{"compound": "Rb5NaSe3", "space_group": "Amm2, #38", "method": "hybrid DFT (HSE06)", "computed VBM–CBM gap [eV]": 2.6}
{"compound": "Sr3Ir4Sn4", "space_group": "I-43m", "method": "DFT (r2SCAN)", "computed VBM–CBM gap [eV]": 0.0}
{"compound": "RbFeO2", "space_group": "Fd-3m, #227", "method": "r2SCAN+U", "volume [Å3/atom]": 19, "measured": "RbFeO2 (Pbca): volume 16.86 Å³/atom (298 K, diffraction)"}
{"compound": "LiMgFeF6", "space_group": "R3", "method": "r2SCAN+U", "crystallographic density Dx [g/cm^3]": 3.30}
{"compound": "RbThF5", "space_group": "Cmcm, #63", "method": "DFT (r2SCAN)", "volume [Å3/atom]": 17}
{"compound": "Mn2TiAl", "space_group": "Fm-3m", "method": "DFT (r2SCAN)", "net magnetic moment μ [μB/atom]": 0.8}
{"compound": "CaYb2Mg3Si3", "space_group": "Amm2, #38", "method": "DFT (r2SCAN)", "crystallographic density Dx [g/cm^3]": 4.57, "energy relative to the most stable decomposition products [meV/atom]": 7, "cohesive energy (E_coh) [eV/atom]": 3.33, "density of states at the Fermi level [per eV per atom]": 0.09}
{"compound": "SbCl5", "space_group": "C2/c, #15", "method": "r2SCAN+D4", "ΔHf [eV/atom]": -0.9}
{"compound": "BaNiC2", "space_group": "I-4m2", "method": "r2SCAN+rVV10", "crystallographic density Dx [g/cm^3]": 4.44, "energy relative to the most stable decomposition products [meV/atom]": 62, "cohesive energy (E_coh) [eV/atom]": 5.71}
{"compound": "HfZrAl4", "space_group": "P-3m1", "method": "DFT (r2SCAN)", "ΔHf [eV/atom]": -0.6}
{"compound": "BP3N6", "space_group": "P1, #1", "method": "DFT (r2SCAN)", "ΔHf [eV/atom]": -0.6}
{"compound": "YNiB", "space_group": "P63/mmc, #194", "method": "DFT-PBE", "volume [Å3/atom]": 15}